Simulation summary

crystal & symmetry & case & functional & result & expt. \\
\hline
CdSe & Fm-3m & - & PBE & mean Fermi velocity 4.251 10⁵ m/s & - \\
Hf3ZrO8 & P-42m & +2% uniaxial strain along [001] & PBEsol & energy relative to the unstrained cell 3.819 meV/atom; uniaxial stress, positive in tension 5.455 GPa & - \\
MnPS3 & C2/m, no. 12 & - & LDA & largest spin moment on one atom 3.993 μB & ordered moment 4.43 μB (for Mn, by neutron diffraction) \\
CdSnAl4O8 & F-43m, no. 216 & - & HSE06@PBE & theoretical smallest direct gap 2.519 eV & - \\